Computed values

With r²SCAN+D4, we obtain for GdRh2 (Fd-3m) a heat of formation of -0.73 eV atom⁻¹. Experiment gives GdRh2 (Fd-3m) a formation enthalpy of -196.2 kJ/mol, or -0.6778 eV/atom (powder, direct synthesis calorimetry).
With r²SCAN, we obtain for K2CuGa3Se6 (C2/c, No. 15) a calculated smallest direct band-gap energy E_g,dir of 1.60 eV.
With r²SCAN+D4, we obtain for Fe3Al2Si4 (Cmcm, No. 63) a heat of formation of -0.29 eV atom⁻¹.
With r²SCANh, we obtain for H3PO4 (P2_1/c, No. 14) an a-axis lattice constant of 5.756 Å, a unit-cell edge length b of 4.783 Å, a unit cell dimension c of 11.672 Å and a β of 95.84 °.
Calculations on antifluorite Mg2Ge (Fm-3m) with PBEsol yield a longitudinal sound speed of 5.99 km/s, a v_T of 3.78 km/s and a Debye temperature of 446 K. When it is measured, the Debye temperature is 492 K (single crystal, from elastic constants).
With PBEsol, Reuss's bound at 300 K, on the crystal relaxed again in that, we obtain for fluorite-type AuGa2 a bulk modulus B of 80 GPa.
With HSE06+D3, we obtain for B1 YN a calculated energy band gap of 1.03 eV. As measured, it has a band gap of 1.5 eV.
Calculations on ScRh3 (Pm-3m, No. 221) with vdW-DF-cx yield an a-axis lattice constant of 3.878 Å. In the lab, ScRh3 (Pm-3m) shows a = 3.898 Å (ordered Cu3Au type).
Calculations on zircon-type TmPO4 with SCAN yield an a-axis lattice constant of 6.774 Å and a unit cell dimension c of 5.932 Å. In the lab, it shows a = 6.847, c = 5.994 Å (zircon).
Calculations on Ba4Ge3S9Cl2 (P6_3, No. 173) with PBEsol yield a heat of formation of -1.43 eV atom⁻¹.
Calculations on FeB-type YPt (Pnma, No. 62) with LAK yield a V/N of 23.1 Å³ per atom.
With r²SCAN0, we obtain for ZB InAs an isotropic shear modulus of 32.6 GPa, an E_iso of 83.7 GPa, a Poisson's ratio of a randomly oriented polycrystal of 0.283, an elastic constant C11 of 93.2 GPa, an elastic constant C12 of 50.1 GPa and an elastic constant C13 of 50.1 GPa. Experiment gives it a shear modulus of 30.5 GPa (isotropic average), a Young's modulus of 74 GPa, a Poisson's ratio of 0.28 (polycrystal), a C11 of 83.29 GPa (zinc blende, 300 K) and a C12 of 45.4 GPa (single crystal, 293 K, ultrasonic).
With vdW-DF3-opt2, we obtain for RbBO2 (R-3c, No. 167) a calculated energy band gap of 3.95 eV.
With HSEsol, we obtain for olivine-type LiMgPO4 (remark: of the electrons alone, at long wavelengths) a n of 1.60 and a double refraction of 0.0183.
Calculations on Pb3Bi(PO4)3 (Cc, No. 9) with r²SCAN+rVV10 yield a calculated smallest direct band-gap energy E_g,dir of 4.30 eV.
With HLE17, we obtain for Cs2Hg3I8 (Cm) (on the r2SCAN+rVV10 structure) a calculated smallest direct band-gap energy E_g,dir of 2.19 eV.
With B3LYP, we obtain for LiSrAl3N4 (P-1) a V/N of 11.7 Å³ per atom.
Calculations on Eu2ZnGe2OS6 (P-42_1m, No. 113) with revPBE yield a calculated energy band gap of 0.00 eV. Experimentally, it has a band gap of 2.35 eV (powder, diffuse reflectance).
Calculations on PbAlO(BO3) (Pnma) with revTPSS yield a V/N of 11.6 Å³ per atom. When PbAlO(BO3) (Pnma) is measured, the volume is 11.33 Å³/atom (diffraction).
With MS2, we obtain for C14 TaFe2 an a-axis lattice constant of 4.758 Å and a unit cell dimension c of 7.810 Å. When it is measured, a = 4.81, c = 7.85 Å (hexagonal).
Calculations on alpha-W with AM05 yield a longitudinal sound speed of 5.28 km/s, a v_T of 2.87 km/s and a Debye temperature of 382 K. Measurements on it find a longitudinal speed of sound of 5410 m/s (polycrystal, drawn), a transverse speed of sound of 2.883 km/s (298 K, quasi-isotropic) and a Debye temperature of 310 K (bcc, mean value).
With PBEsol, we obtain for HoPt2 (Fd-3m) a V/N of 18.1 Å³ per atom. Measurements on it find a volume of 18.23 Å³/atom (diffraction).
Calculations on Heusler Co2MnSi with B3LYP yield an a-axis lattice constant of 5.655 Å. When it is measured, a = 5.654 Å (L21, 298 K).
Calculations on cubic Lu2O3 with vdW-DF-cx yield a bulk modulus B of 163 GPa. Experiment gives Lu2O3 (Ia-3) a bulk modulus of 161 GPa (powder, sonic resonance).